Computed values

| Compound | Symmetry | System | observed | Method | Remark | Result |
|---|---|---|---|---|---|---|
| B2 cobalt aluminide | - | +1.6% biaxial strain in the (001) plane | - | DFT (PBE) | - | density of electronic states g(E) within roughly 0.2 eV on either side of the Fermi level 0.484 states/eV per atom; mean Fermi velocity ⟨v_F⟩ 2.974 10⁵ m/s; polarization-averaged intraband plasma energy 3.917 eV; in-plane Drude plasma frequency 3.975 eV; unscreened plasma frequency along c 3.796 eV; ⟨ρλ⟩ (orientational average) 16.88 10⁻¹⁶ Ω m² |
| hcp Y | P63/mmc | -0.75% biaxial strain in the (11-20) plane | - | DFT (PBEsol) | - | density of electronic states g(E) within roughly 0.2 eV on either side of the Fermi level 1.920 states/eV per atom; mean Fermi velocity ⟨v_F⟩ 2.632 10⁵ m/s; polarization-averaged intraband plasma energy 4.168 eV; ⟨ρλ⟩ (orientational average) 9.920 10⁻¹⁶ Ω m²; strain energy per atom 1.016 meV per atom; average in-plane normal stress (+ tensile, − compressive) -0.672 GPa |
| Nb₂ZrC | P6₃/mmc, No. 194 | - | - | DFT (PBE) | - | density of electronic states g(E) within roughly 0.2 eV on either side of the Fermi level 1.051 states/eV per atom |
| CsCl-type CdAg | - | - | - | PBE+D3(BJ) | - | density of electronic states g(E) within roughly 0.2 eV on either side of the Fermi level 0.253 states/eV per atom; polarization-averaged intraband plasma energy 9.167 eV; ⟨ρλ⟩ (orientational average) 8.998 10⁻¹⁶ Ω m² |
| YAuGe | P6₃mc, No. 186 | - | - | DFT (PBEsol) | doubtful | density of electronic states g(E) within roughly 0.2 eV on either side of the Fermi level 0.153 states/eV per atom |
| W | Im-3m | -3% biaxial strain in the (001) plane, other dimensions held | W (Im-3m): product of resistivity and mean free path = 10.1 10⁻¹⁶ Ω m² (film, by Fuchs' model, Fuchs-Sondheimer fit of resistivity against thickness); unstrained W (Im-3m): plasma energy = 6.2 eV (295 K, Drude fit), plasma energy = 6.41 eV (Drude fit by eye to infrared optical constants) | DFT (r2SCAN) | - | density of electronic states g(E) within roughly 0.2 eV on either side of the Fermi level 0.402 states/eV per atom; mean Fermi velocity ⟨v_F⟩ 9.101 10⁵ m/s; polarization-averaged intraband plasma energy 8.191 eV; in-plane Drude plasma frequency 8.257 eV; unscreened plasma frequency along c 8.057 eV; ⟨ρλ⟩ (orientational average) 7.795 10⁻¹⁶ Ω m² |
| L12 scandium trialuminide | Pm3̄m, No. 221 | at 15 GPa | - | LAK | - | density of electronic states g(E) within roughly 0.2 eV on either side of the Fermi level 0.247 states/eV per atom; mean Fermi velocity ⟨v_F⟩ 9.266 10⁵ m/s |
| theta-TaN | P-6m2 | +0.75% uniaxial strain along [1-100] | - | DFT (PBE) | - | density of electronic states g(E) within roughly 0.2 eV on either side of the Fermi level 0.034 states/eV per atom; strain energy per atom 1.042 meV per atom; σ (uniaxial, tension positive) 4.119 GPa |
| delta-titanium hydride | - | - | - | rev-vdW-DF2 | - | density of electronic states g(E) within roughly 0.2 eV on either side of the Fermi level 0.585 states/eV per atom; mean Fermi velocity ⟨v_F⟩ 1.899 10⁵ m/s |
| LiMgPdSn | F4̄3m, No. 216 | - | - | DFT (PBEsol) | - | density of electronic states g(E) within roughly 0.2 eV on either side of the Fermi level 0.267 states/eV per atom; mean Fermi velocity ⟨v_F⟩ 9.805 10⁵ m/s; isotropic shear modulus μ (Hill approximation) 41.68 GPa; polycrystalline Young's modulus (Hill) 107.2 GPa; second-order elastic constant C11 109.0 GPa; second-order elastic constant C12 70.91 GPa |
| TiWGe₂ | P4mm, No. 99 | - | - | DFT (r2SCAN) | - | density of electronic states g(E) within roughly 0.2 eV on either side of the Fermi level 0.479 states/eV per atom; mean Fermi velocity ⟨v_F⟩ 5.233 10⁵ m/s; isotropic shear modulus μ (Hill approximation) 91.07 GPa; polycrystalline Young's modulus (Hill) 231.5 GPa; second-order elastic constant C11 259.5 GPa; second-order elastic constant C12 102.7 GPa |
| bcc tantalum | - | +1.5% biaxial strain in the (001) plane | unstrained Ta (Im-3m): plasma energy = 7.2 eV (295 K, Drude fit), plasma energy = 6.2 eV | DFT (r2SCAN) | - | density of electronic states g(E) within roughly 0.2 eV on either side of the Fermi level 1.275 states/eV per atom; mean Fermi velocity ⟨v_F⟩ 6.048 10⁵ m/s; polarization-averaged intraband plasma energy 8.713 eV; in-plane Drude plasma frequency 8.572 eV; unscreened plasma frequency along c 8.988 eV; ⟨ρλ⟩ (orientational average) 4.397 10⁻¹⁶ Ω m² |
| Hf₂NbCN₂ | P3m1, No. 156 | on the lattice of Hf2ZrCN2 | - | vdW-DF-cx | - | density of electronic states g(E) within roughly 0.2 eV on either side of the Fermi level 0.301 states/eV per atom |
| gamma-vanadium dihydride | Fm3̄m, No. 225 | -1.5% biaxial strain in the (001) plane | - | DFT (PBE) | - | density of electronic states g(E) within roughly 0.2 eV on either side of the Fermi level 0.477 states/eV per atom; mean Fermi velocity ⟨v_F⟩ 3.409 10⁵ m/s; polarization-averaged intraband plasma energy 5.045 eV; in-plane Drude plasma frequency 4.949 eV; unscreened plasma frequency along c 5.232 eV; ⟨ρλ⟩ (orientational average) 7.156 10⁻¹⁶ Ω m² |
| ordered Sn₀.₁₂₅Si₀.₈₇₅ | P3m1, No. 156 | on the lattice of GeSi7 | - | GFN1-xTB (tight binding) | - | density of electronic states g(E) within roughly 0.2 eV on either side of the Fermi level 0.094 states/eV per atom |
| rhodium diselenide | P4₂/mnm, No. 136 | - | - | DFT (PBE) | - | density of electronic states g(E) within roughly 0.2 eV on either side of the Fermi level 1.159 states/eV per atom |
| TiIrNiAl | P4mm, No. 99 | - | - | WC | - | density of electronic states g(E) within roughly 0.2 eV on either side of the Fermi level 0.819 states/eV per atom; mean Fermi velocity ⟨v_F⟩ 3.392 10⁵ m/s |
| TaTiC | P3m1, No. 156 | on the lattice of TaVC | - | DFT (r2SCAN) | - | density of electronic states g(E) within roughly 0.2 eV on either side of the Fermi level 0.771 states/eV per atom; mean Fermi velocity ⟨v_F⟩ 3.290 10⁵ m/s; polarization-averaged intraband plasma energy 4.763 eV; in-plane Drude plasma frequency 4.799 eV; unscreened plasma frequency along c 4.691 eV; ⟨ρλ⟩ (orientational average) 8.077 10⁻¹⁶ Ω m² |
| NaIn | Fd3̄m, No. 227 | - | - | DFT (PBE) | - | density of electronic states g(E) within roughly 0.2 eV on either side of the Fermi level 0.237 states/eV per atom; mean Fermi velocity ⟨v_F⟩ 7.493 10⁵ m/s |
| ruthenium | - | at 3 GPa | Ru (hcp, P63/mmc) at ambient pressure: shear modulus = 173 GPa (298 K, annealed), Young's modulus = 422 GPa, C11 = 569.9 GPa (single crystal, 173 K); Ru (hexagonal, P63/mmc) at ambient pressure: C12 = 188 GPa (single crystal, 298 K) | DFT (PBEsol) | - | density of electronic states g(E) within roughly 0.2 eV on either side of the Fermi level 0.755 states/eV per atom; mean Fermi velocity ⟨v_F⟩ 7.079 10⁵ m/s; isotropic shear modulus μ (Hill approximation) 220.6 GPa; polycrystalline Young's modulus (Hill) 550.9 GPa; second-order elastic constant C11 651.2 GPa; second-order elastic constant C12 220.9 GPa |
| CrB-type niobium monoboride | - | +3.38% shear strain between [010] and [001] | - | DFT (r2SCAN) | - | density of electronic states g(E) within roughly 0.2 eV on either side of the Fermi level 0.228 states/eV per atom; mean Fermi velocity ⟨v_F⟩ 6.055 10⁵ m/s; polarization-averaged intraband plasma energy 4.883 eV; ⟨ρλ⟩ (orientational average) 14.37 10⁻¹⁶ Ω m²; strain energy per atom 8.002 meV per atom; shear stress component 6.679 GPa |
| Pt₂In₃ | P3̄m1, No. 164 | - | - | DFT (PBEsol) | - | density of electronic states g(E) within roughly 0.2 eV on either side of the Fermi level 0.234 states/eV per atom; polarization-averaged intraband plasma energy 5.250 eV; in-plane Drude plasma frequency 5.735 eV; unscreened plasma frequency along c 4.114 eV; ⟨ρλ⟩ (orientational average) 18.28 10⁻¹⁶ Ω m²; resistivity–mean free path product in the basal plane 15.57 10⁻¹⁶ Ω m² |
| full-Heusler TiRu₂Al | - | - | - | DFT (PBEsol) | doubtful: the average over energy may be far from the value at the Fermi level itself, and can even change the other way | density of electronic states g(E) within roughly 0.2 eV on either side of the Fermi level 0.909 states/eV per atom |
| GePdSi | P4/nmm, No. 129 | - | - | DFT (r2SCAN) | - | density of electronic states g(E) within roughly 0.2 eV on either side of the Fermi level 0.455 states/eV per atom; polarization-averaged intraband plasma energy 7.985 eV; in-plane Drude plasma frequency 7.835 eV; unscreened plasma frequency along c 8.275 eV; ⟨ρλ⟩ (orientational average) 7.755 10⁻¹⁶ Ω m²; resistivity–mean free path product in the basal plane 8.031 10⁻¹⁶ Ω m² |
| W3Nb2 | R-3m | on the lattice of W3Mo2 | - | optB88-vdW | - | density of electronic states g(E) within roughly 0.2 eV on either side of the Fermi level 0.464 states/eV per atom |
| SrIr2 | Fd-3m | - | - | optB86b-vdW | - | density of electronic states g(E) within roughly 0.2 eV on either side of the Fermi level 1.053 states/eV per atom |
| NbGa3 | I4/mmm | +1.5% biaxial strain in the (001) plane | - | DFT (PBE) | - | density of electronic states g(E) within roughly 0.2 eV on either side of the Fermi level 0.172 states/eV per atom; mean Fermi velocity ⟨v_F⟩ 3.251 10⁵ m/s; strain energy per atom 6.787 meV per atom; average in-plane normal stress (+ tensile, − compressive) 4.239 GPa |
| Ti₂AlC MAX phase | P6₃/mmc, No. 194 | -1.5% biaxial strain in the (0001) plane | - | DFT (PBEsol) | - | density of electronic states g(E) within roughly 0.2 eV on either side of the Fermi level 0.364 states/eV per atom; strain energy per atom 7.053 meV per atom; average in-plane normal stress (+ tensile, − compressive) -5.606 GPa |
| titanium aluminide | Pnma, No. 62 | on the lattice of TiSi | - | DFT-LDA | - | density of electronic states g(E) within roughly 0.2 eV on either side of the Fermi level 0.842 states/eV per atom |
| hcp zinc | - | +2.4% biaxial strain in the (0001) plane | - | DFT (PBE) | doubtful: the average over energy may be far from the value at the Fermi level itself, and can even change the other way | density of electronic states g(E) within roughly 0.2 eV on either side of the Fermi level 0.205 states/eV per atom |
| LiPdAl₂ | Fm3̄m, No. 225 | - | - | revTPSS | - | density of electronic states g(E) within roughly 0.2 eV on either side of the Fermi level 0.223 states/eV per atom; mean Fermi velocity ⟨v_F⟩ 10.77 10⁵ m/s |
| YPd₂Si₂ | I4/mmm, No. 139 | - | - | DFT-LDA | - | density of electronic states g(E) within roughly 0.2 eV on either side of the Fermi level 0.506 states/eV per atom |